## Si₄GeC₃ (P-43m), carbon-site phosphorus (P(C)), 1 in every 12 substituted
PBE results
lattice constant a: 4.734 Å
mean distance from the doped site to its 4 nearest neighbours: 2.290 Å
change in volume per atom: 3.140 %

## HfTa4Nb2C7 (R3m), P substituting for C (site 2 of 7), 4.76% P
PBEsol results
lattice constant a: 3.180 Å
lattice constant c: 54.53 Å
mean distance from the doped site to its 6 nearest neighbours: 2.436 Å
change in volume per atom: 2.204 %

## TiHfSe₄ (P-3m1)
rev-vdW-DF2 results
lattice constant a: 3.634 Å

## TiNbGe₄ (F222)
PBE results
lattice constant a: 5.055 Å
lattice constant b: 8.708 Å
lattice constant c: 8.896 Å
density: 7.315 g/cm³
mean distance to the nearest neighbour: 2.651 Å
mean distance from Ti to its 10 nearest neighbours: 2.811 Å

## Zn₂PBr (R3m), phosphorus-site arsenic (As(P)), ε_biaxial = +1%, strain plane (0001) in the ordered-cell basis, doping level 1/7
PBE results
lattice constant a: 4.025 Å
lattice constant c: 22.02 Å
mean distance from the doped site to its 4 nearest neighbours: 2.399 Å
change in volume per atom: 0.426 %

## 24R-SiC, carbon-site nitrogen (N(C)) (site 5 of 8), 12.5% N-doped
PBEsol results
lattice constant a: 3.074 Å
lattice constant c: 59.95 Å
mean distance from the doped site to its 4 nearest neighbours: 1.889 Å
change in volume per atom: -1.045 %

## Pt₃S₂Se₄ (P3m1), sulfur-site phosphorus (P(S)) (site 2 of 2), 1 in every 8 substituted
PBE+D3(BJ) results
lattice constant a: 3.708 Å
lattice constant c: 14.21 Å
mean distance from the doped site to its 3 nearest neighbours: 2.423 Å
change in volume per atom: -0.409 %

## ScGaN₂ (P-4m2), nitrogen-site oxygen (O(N)), 12.5% O-doped
PBEsol results
lattice constant a: 3.334 Å
lattice constant c: 4.659 Å
mean distance from the doped site to its 4 nearest neighbours: 2.100 Å
change in volume per atom: 1.127 %

## GeBiSbSe₄ (R3m)
rev-vdW-DF2 results
lattice constant a: 4.065 Å
lattice constant c: 38.99 Å
density: 6.421 g/cm³
mean distance to the nearest neighbour: 2.824 Å
mean spacing of the layers: 12.99 Å

## Li₂GaAlTe₄ (I-4)
PBE results
lattice constant a: 6.410 Å
lattice constant c: 11.95 Å

## Hg₄Te₃S (P-43m), tellurium-site chlorine (Cl(Te)), 1 in every 12 substituted
PBEsol results
lattice constant a: 6.362 Å
mean distance from the doped site to its 4 nearest neighbours: 2.929 Å
change in volume per atom: -0.051 %

## rock-salt AgCl, silver-site potassium (K(Ag)), 1 in every 16 substituted
PBEsol results
lattice constant a: 5.493 Å
mean distance from the doped site to its 6 nearest neighbours: 2.918 Å
change in volume per atom: 2.690 %

## NiSi2P3 (Imm2)
PBEsol results
lattice constant a: 3.499 Å
lattice constant b: 11.08 Å
lattice constant c: 5.283 Å
density: 3.369 g/cm³
mean distance to the nearest neighbour: 2.200 Å
shortest distance between two atoms: 2.162 Å
experiment: a = 3.505, b = 11.071, c = 5.307 Å (X-ray diffraction, on the paper's own axes)

## Zr₂N (P4₂/mnm)
PBEsol results
lattice constant a: 5.370 Å
lattice constant c: 3.274 Å
density: 6.909 g/cm³
mean distance to the nearest neighbour: 2.250 Å
shortest distance between two atoms: 2.250 Å

## Cd₂Hg₂SeTe₃ (R3m)
r²SCAN results
lattice constant a: 4.582 Å
lattice constant c: 44.67 Å

## Zr6CuBi2 (P-62m), Hf substituting for Zr (11-fold site), 16.7% Hf
PBE results
lattice constant a: 7.842 Å
lattice constant c: 3.793 Å
mean distance from the doped site to its 11 nearest neighbours: 3.217 Å
change in volume per atom: -0.304 %

## TiWAl₆ (C2/m)
PBE results
lattice constant a: 9.277 Å
lattice constant b: 3.801 Å
lattice constant c: 7.673 Å
density: 5.299 g/cm³
mean distance to the nearest neighbour: 2.697 Å
β of the conventional cell: 114.3 °

## NaGe3P3 (Pmc21), Ca substituting for Na, 1 in 4
LDA results
lattice constant a: 3.669 Å
lattice constant b: 8.041 Å
lattice constant c: 10.11 Å
mean distance from the doped site to its 6 nearest neighbours: 2.930 Å
change in volume per atom: -0.390 %

## HfZrS₃Se (P3m1)
PBE+D3(BJ) results
lattice constant a: 3.647 Å
lattice constant c: 11.62 Å

## PdNi (C2/m)
PBE results
lattice constant a: 8.939 Å
lattice constant b: 2.708 Å
lattice constant c: 4.510 Å
density: 10.34 g/cm³
mean distance to the nearest neighbour: 2.545 Å
β of the conventional cell: 103.7 °

## Sc₂PtCdZn₂ (Amm2)
PBEsol results
lattice constant a: 8.707 Å
lattice constant b: 5.335 Å
lattice constant c: 8.936 Å
density: 8.451 g/cm³
mean distance to the nearest neighbour: 2.683 Å
mean distance from Pt to its 12 nearest neighbours: 2.867 Å

## AlMo3C2N2 (P-3m1), O substituting for N, 12.5% O
r²SCAN results
lattice constant a: 2.890 Å
lattice constant c: 10.93 Å
mean distance from the doped site to its 6 nearest neighbours: 2.184 Å
change in volume per atom: 0.431 %

## Hg, film with its surfaces parallel to the (001) planes, ~8 Å thick
PBE results
lattice constant a: 3.848 Å
mean distance to the nearest neighbour: 3.534 Å
height between the outermost atoms: 6.772 Å

## α-PbO2 (Pbcn)
PBEsol results
lattice constant a: 5.058 Å
lattice constant b: 5.928 Å
lattice constant c: 5.473 Å
density: 9.681 g/cm³
mean distance to the nearest neighbour: 2.141 Å
shortest distance between two atoms: 2.141 Å
experiment: a = 4.947, b = 5.951, c = 5.497 Å (diffraction, on the paper's own axes), density = 9530 kg/m³, or 9.53 g/cm³ (α)